compound	symmetry	case	observed	method	remark	result
InGeAsS	P3m1	-	-	PET-OMAD-S+D3(BJ) (machine-learned potential)	-	K_0 38 GPa
orthorhombic Ru-Al compound RuAl3	Pmmn	in the unit cell of AgAl3	-	vdW-DF-C09	-	density of states N(E) averaged over approximately E_F ± 0.2 eV 0.634 states/eV per atom
trigonal manganese nitride Mn6N	P-31m	-	-	PBEsol	-	volume per atom 9.7 Å³ per atom
monoclinic zirconium tritelluride (ZrTe3)	P21/m	-	-	rVV10	-	ΔE_f -0.66 eV atom⁻¹
monoclinic calcium zirconium hafnium oxide CaZrHf2O7	C2	-1% isotropic strain within the (001) plane	-	PBEsol	-	volume per atom 15.1 Å³ per atom
monoclinic Li2S2SiTe2Zn	C2	-	-	B3LYP	without LO-TO splitting	top zone-centre optical mode 484 1/cm
Cd2Hg2ZnS5	I-4m2	-	-	PBEsol0	-	volume per atom 23.6 Å³ per atom
Ca2AgGaTe4	I-42m	-	-	HSE06	-	calculated energy gap 2.10 eV
matlockite-type bismuth(III) oxyiodide	-	-	band gap = 1.8 eV (PbFCl type, approximate)	PBEsol+D3	-	calculated energy gap 1.51 eV
cubic Mn-Co-In compound Mn2CoIn	F-43m	-1.5% isotropic strain within the (111) plane	-	HISS	not the ground state; doubtful	lowest q = 0 optical phonon frequency ν_opt (minus sign if imaginary) 128.3 1/cm
trigonal S2SeZn3	P3m1	+3% isotropic strain within the (0001) plane	-	PBE0@PBE	-	calculated minimum vertical band gap 3.333 eV
rhombohedral scandium indium selenide Sc2InSe	R3m	-	-	MACE-MPA-0 (machine-learned potential)	-	volume per atom 22.9 Å³ per atom
orthorhombic scandium hafnium nitride Sc2HfN	Immm	-1.2% isotropic strain within the (001) plane	-	PBEsol	-	density of states N(E) averaged over approximately E_F ± 0.2 eV 0.790 states/eV per atom; average band velocity magnitude at E_F 2.932 10⁵ m/s; E_strained − E_unstrained 4.552 meV per atom; average in-plane stress (σ_xx + σ_yy)/2 (tensile > 0) -3.581 GPa
monoclinic cesium rubidium copper phosphide Cs3RbCu2P2	Pm	-	-	HSE06	-	calculated energy gap 1.58 eV
rhombohedral hafnium titanium selenide Hf2TiSe6	R-3	-	-	r2SCAN+rVV10	doubtful: it includes the strain energy of another functional's geometry	ΔE_f -1.46 eV atom⁻¹
cubic Ni-Al compound Ni5Al3	Im-3m	-	Ni5Al3 (Cmmm): density = 6.7 g/cm³	r²SCAN	-	density 6.849 g/cm³; ⟨d_NN⟩ 2.452 Å; cell length a 5.662 Å; average nearest-neighbor distance at the 8-coordinate Ni site 2.452 Å
trigonal AsIn4P3	P3m1	-	-	HSE06	-	cell length a 4.202 Å; cell parameter along the c axis 13.79 Å; density 4.938 g/cm³; ⟨d_NN⟩ 2.569 Å; smallest first-neighbour distance of phosphorus 2.560 Å; longest P–X distance (X = first-shell neighbor) 2.566 Å
delafossite CoO2Pd	R-3m	-	-	r²SCAN	-	volume per atom 10.3 Å³ per atom
LiSc2In	Cmcm	-	-	HSE06	without LO-TO splitting	top zone-centre optical mode 357 1/cm
triclinic Zr-Ta compound Zr4Ta	P-1	-	-	PET-OMat-S (machine-learned potential)	-	volume per atom 22.1 Å³ per atom
hexagonal close-packed aluminium	-	+3.6% shear, axes [1-100] and [0001]	-	PET-OMAD-S (machine-learned potential)	without LO-TO splitting	top zone-centre optical mode 317 1/cm
tetragonal zirconium hafnium titanium germanide Zr4Hf3TiGe4	I-42m	in the unit cell of Zr4TiNb3Ge4	-	r²SCAN	-	⟨d_NN⟩ 2.759 Å; average nearest-neighbor distance at the 8-coordinate Hf site 2.760 Å
tetragonal Zr-Pd-Zn-In compound Zr2PdZn3In2	P-4m2	-	-	LAK	-	density of states N(E) averaged over approximately E_F ± 0.2 eV 0.411 states/eV per atom
cubic Y-Zr-Al compound YZrAl4	F-43m	-	-	PET-MAD-S 1.6 (machine-learned potential)	-	ΔE_f -0.56 eV atom⁻¹
monoclinic hafnium zirconium oxide HfZr2O6	Cm	-	-	SevenNet-l3i5 (machine-learned potential)	-	ΔE_f -3.33 eV atom⁻¹
cubic rubidium rhodium hydride Rb3RhH6	Fm-3m	-0.8% uniaxial strain parallel to [110]	-	PBEsol	-	volume per atom 15.9 Å³ per atom
hexagonal hafnium tantalum zirconium nitride HfTa2Zr3N6	P-6m2	-	-	PET-OMat-S (machine-learned potential)	-	K_0 273 GPa
half-Heusler LiCaP	F-43m	-	-	r²SCAN	-	volume per atom 22.8 Å³ per atom
cubic magnesium mercury germanide Mg2HgGe	Fm-3m	-	-	r²SCAN	-	polycrystalline longitudinal elastic wave velocity v_l 3.638 km s⁻¹; transverse sound velocity v_t of the polycrystalline aggregate 1.777 km s⁻¹; Θ_D (elastic) 219.4 K
cubic Ta-Nb-W compound TaNbW2	Fm-3m	-	-	PBEsol	without LO-TO splitting	top zone-centre optical mode 236 1/cm
Rh2PtCoAl4	R-3m	-	-	r²SCAN	-	density 8.937 g/cm³; ⟨d_NN⟩ 2.527 Å; cell length a 4.208 Å; cell parameter along the c axis 20.64 Å; average nearest-neighbor distance at the 8-coordinate Co site 2.538 Å
Sb2O3	P21/c	-	Sb2O3 (Fd-3m): volume = 17.34 Å³/atom (diffraction)	HSE06+D3(BJ)	-	volume per atom 16.3 Å³ per atom